Calculated properties

silver monoiodide (space group F-43m, #216) by r2SCAN+D3 => volume 34.8 Å³/atom [measured: volume 34.31 Å³/atom (diffraction)]
O'3-NaNiO2 (space group C2/m) by r2SCAN+D4 => formation enthalpy -1.43 eV atom⁻¹
Cu2ZnGeSe4 (space group I-4) by RPBE => lattice parameter a 5.740 Å, c 11.400 Å [measured: a = 5.608, c = 11.037 Å]
rock-salt KBr (space group Fm-3m) by vdW-DF-cx => zone-center TO phonon frequency 113 cm^-1 [measured: zone-centre TO phonon 113 cm⁻¹ (rock-salt, single crystal, from assignment of second-order Raman spectra)]
senarmontite (antimony sesquioxide) by r2SCAN0 => lattice parameter a 11.283 Å [measured: a = 11.16 Å (D6_1 (cubic), diffraction)]
δ-CsPbI3 (space group Pnma) by PBE => formation enthalpy -1.05 eV atom⁻¹ [measured: formation enthalpy -538.9 kJ/mol (solution calorimetry in DMSO)]
Pb5S2I6 (space group C2/m), on the r2SCAN+rVV10 structure by B3LYP (remark: it relaxed far from the starting structure) => calculated lowest direct bandgap 2.88 eV [measured: optical gap 2.0 eV (approximate value, reflection spectra)]
Ce2O3 (space group P-3m1) by LDA => formation enthalpy -3.54 eV atom⁻¹ [measured: formation enthalpy -3.737 eV/atom (A-type)]
gadolinium orthoaluminate perovskite (space group Pnma, #62) by HSE06 (remark: of the electrons alone, at long wavelengths) => optical index n 1.98, birefringence 0.0270
Zn2MoO4(TeO3) (space group P21, #4) by r²SCAN => calculated lowest direct bandgap 3.84 eV
cubic vanadium(III) nitride by rVV10 (remark: in its own antiferromagnetic order) => net magnetic moment μ 0.00 μB/atom
triclinic disilver dimolybdate by r²SCAN => high-frequency dielectric constant ε∞ 5.48
trichromium dicarbide (space group Pnma, #62) by PBE => volume 8.8 Å³/atom [measured: volume 8.98 Å³/atom (diffraction)]
CsSmCdSe3 (space group Cmcm) by r²SCAN => volume 32.9 Å³/atom [measured: volume 31.66 Å³/atom (153 K, diffraction)]
tetragonal pentavanadium trisilicide by HSE06 => formation enthalpy -0.67 eV atom⁻¹ [measured: formation enthalpy -94 kcal/mol (298 K)]
kesterite-type copper zinc tin sulphide by vdW-DF3-opt2 => formation enthalpy -0.50 eV atom⁻¹ [measured: formation enthalpy -467.6 kJ/mol]
chalcopyrite copper iron disulfide by PBE => lattice parameter a 5.266 Å, c 10.375 Å [measured: a = 5.25 Å (chalcopyrite)]
half-Heusler TiCoSb (space group F-43m) by revPBE => volume 17.3 Å³/atom
Bi4O3(BO3)2 (space group P21/c, #14) by r²SCAN (remark: of the electrons alone, at long wavelengths) => optical index n 2.24, birefringence 0.0446
Li2PbGeS4 (space group I-42m, #121) by LAK => lattice parameter a 6.528 Å, c 8.245 Å [measured: a = 6.522, c = 7.76 Å (tetragonal, 173 K)]
cubic CsPbCl3 (space group Pm-3m) by BLYP => calculated bandgap energy 2.44 eV
Ti3AlC2 (space group P63/mmc) by RPBE => formation enthalpy -0.75 eV atom⁻¹
Ca2N (space group R-3m) by SCAN => lattice parameter a 3.583 Å, c 19.222 Å [measured: a = 3.62 Å]
xenotime terbium(III) phosphate by PET-OMat, Reuss's bound at 300 K, on a structure that the potential relaxed and DFT didn't => incompressibility 125 GPa
RbTiO(PO4) (space group Pna21) by vdW-DF3-opt2 => formation enthalpy -2.77 eV atom⁻¹
Ba2BiInS5 (space group Cmc21, #36), on the r2SCAN+rVV10 structure by G0W0@r2SCAN, plus r2SCAN's shift by spin-orbit coupling => calculated lowest direct bandgap 2.89 eV
ordered GaSn0.5Ge0.5S3 (space group Fdd2, #43) by HSE06 => calculated bandgap energy 2.08 eV
eitelite Na2Mg(CO3)2 by revTPSS, Reuss's bound, as under hydrostatic pressure => incompressibility 62 GPa [measured: bulk modulus 68.6 GPa (single crystal, synchrotron single-crystal XRD in a diamond-anvil cell)]
carlinite (dithallium sulfide) by r2SCAN+rVV10 => formation enthalpy -0.42 eV atom⁻¹ [measured: Tl2S (R-3): formation enthalpy -97.1 kJ/mol, or -0.335 eV/atom (298 K)]
Ba4Ru3O10 (space group Cmce, #64) by RPBE => calculated lowest direct bandgap 0.24 eV
Co2MnGe (space group Fm-3m, #225) by PBE => formation enthalpy -0.23 eV atom⁻¹ [measured: formation enthalpy -126.4 kJ/mol, or -0.3275 eV/atom (powder, 298 K, high-temperature direct synthesis calorimetry)]
cubic Laves phase GdRh2 by rVV10 => lattice parameter a 7.630 Å [measured: a = 7.514 Å (MgCu2 type, Gd-rich sample)]